Simulation summary

Compound; Space group; System; Theory; Remark; Result; experiment
LiAgSn₂F₁₀·2H₂O; P1; (01-1) facet; r²SCAN; -; E_surf 0.29 J/m^2; -
VOF; P1; -; HSE; -; "max. atomic moment 1.49 μ_B; volume magnetization μ_0M 0.00 T; energy change from FM to the most stable non-FM ordering -43 meV per magnetic atom"; -
LiSc₂O₂N; P-3m1; -; r2SCAN+rVV10; -; bulk modulus B_0 140 GPa; -
Cu₂IrO₄; P2₁; -; r²SCAN; -; calculated electronic band gap 0.00 eV; -
V₂O₅; P2₁/c; (100) facet; r²SCAN; -; E_surf 0.39 J/m^2; -
MnF₃; C2/c; element: Mn; r2SCAN+U (U by linear response); -; r2SCAN+U band gap (own U, no V) 1.99 eV; -
Nb2Se; C2/m; -; the RPA on the bulk modulus (on r2SCAN's orbitals); -; RPA bulk modulus 131 GPa; -
Fe₆Pd; R-3; -; r²SCAN; -; mean atomic volume 12.4 A^3/atom; -
FeSbO₄; I4₁md; -; r2SCAN+U; -; magnetic moment 0.00 μ_B/atom; -
Sr2LaAlO5; P21/m; no spin; r2SCAN+U; -; calculated density 5.63 g/cc; -
Mn₂Ni₂SbTe; F-43m; -; r²SCAN; with spin-orbit coupling; energy relative to competing phases 41 meV per atom; -
YCoHfN₃; C2/m; -; r²SCAN; -; mean atomic volume 11.9 A^3/atom; -
ZnInTe; Pc; -; r2SCAN+rVV10; -; formation enthalpy -0.32 eV per atom; -
SiSe2; P42/nmc; no spin; r2SCAN+rVV10; -; formation enthalpy -0.45 eV per atom; SiSe2 (Ibam): formation enthalpy = -180 kJ/mol, or -0.61 eV/atom (298 K, thermochemical tables)
CaThAu₂Sn₂; P-4m2; -; r²SCAN; -; "calculated density 9.38 g/cc; energy relative to competing phases -13 meV per atom; atomization energy per atom 4.36 eV per atom"; -
TlCaF₅; C2/c; -; HSE; -; calculated electronic band gap 5.18 eV; -
Fe₅AlGeSi₃; R3m; -; r²SCAN; -; bulk modulus B_0 248 GPa; -
NdMo2O7; P42/mnm; -; r²SCAN; -; formation enthalpy -2.55 eV per atom; -
NaSrOsTcO6; R3; -; r²SCAN; -; formation enthalpy -1.93 eV per atom; -
Ta6Co6Si; Cm; -; r²SCAN; the magnetic order is undecided; "max. atomic moment 1.43 μ_B; volume magnetization μ_0M 0.18 T; abs((N_↑ − N_↓)/(N_↑ + N_↓)) at E_F 11 %; energy change from FM to the most stable non-FM ordering 2 meV per magnetic atom"; -
BaSnSb₂S₆; Cc; -; r²SCAN; -; magnetic moment 0.00 μ_B/atom; -
Nb₃CrMn₂Si₃; Amm2; -; r²SCAN; -; formation enthalpy -0.55 eV per atom; -
Na₁₅Sn₄ReO₁₈F₂; P-1; -; r2SCAN+rVV10; -; "shear modulus G 55 GPa; Young's modulus E 134 GPa"; -
Cs₂UO₄; I4/mmm; -; Slack's formula on r2SCAN's elastic constants; -; κ_lat at 300 K from Slack's equation 2.4 W/(m K); -
CdMnGeO₄; Pnma; -; r2SCAN+U+rVV10; -; magnetic moment 0.00 μ_B/atom; -
Mn₂InC; R-3m; -; r²SCAN; -; "calculated density 7.63 g/cc; atomization energy per atom 4.16 eV per atom; DOS at E_F 0.231 per eV per atom"; -
Mo12Mn12C5; F-43m; -; r²SCAN; -; "max. atomic moment 3.24 μ_B; volume magnetization μ_0M 0.41 T; abs((N_↑ − N_↓)/(N_↑ + N_↓)) at E_F 5 %"; -
Cr₄InGeC₂; P6₃/mmc; (10-10) facet; r²SCAN; -; work function 4.31 eV; -
NiTeO₄; P2₁/c; -; r2SCAN+U; -; "max. atomic moment 1.71 μ_B; volume magnetization μ_0M 0.00 T; energy change from FM to the most stable non-FM ordering -16 meV per magnetic atom"; -
LaNiB; P21/c; -; r²SCAN; -; formation enthalpy -0.40 eV per atom; -
Cu3Au-type TiZn₃; -; -; r²SCAN; -; "max. atomic moment 0.70 μ_B; volume magnetization μ_0M 0.00 T; abs((N_↑ − N_↓)/(N_↑ + N_↓)) at E_F 0.00 %; energy change from FM to the most stable non-FM ordering -25.7 meV per magnetic atom"; -
SrTh2H6; P4/nmm; (001) surface; r²SCAN; -; E_surf 0.39 J/m^2; -